Crystal & Symmetry & Case & Theory & Remark & Volume [A^3/atom] & experimental value \\
\hline
PtMoSe$_{4}$ & No. 156 & - & GFN1-xTB (tight binding) & doubtful: it relaxed to a cell whose proportions differ from the given one's by over 8% & 19.4 & - \\
Cd$_{2}$Mg$_{2}$S$_{3}$Te & No. 47 & 4 GPa & AM05 & - & 20.1 & - \\
LiRuGa$_{2}$ & No. 225 & - & GGA-PBEsol & - & 13.5 & volume 14.03 Å³/atom (diffraction) \\
Y4MgZnSe8 & F-43m & at 2 GPa & MACE-MPA-0+D3(BJ) (machine-learned potential) & - & 26.2 & - \\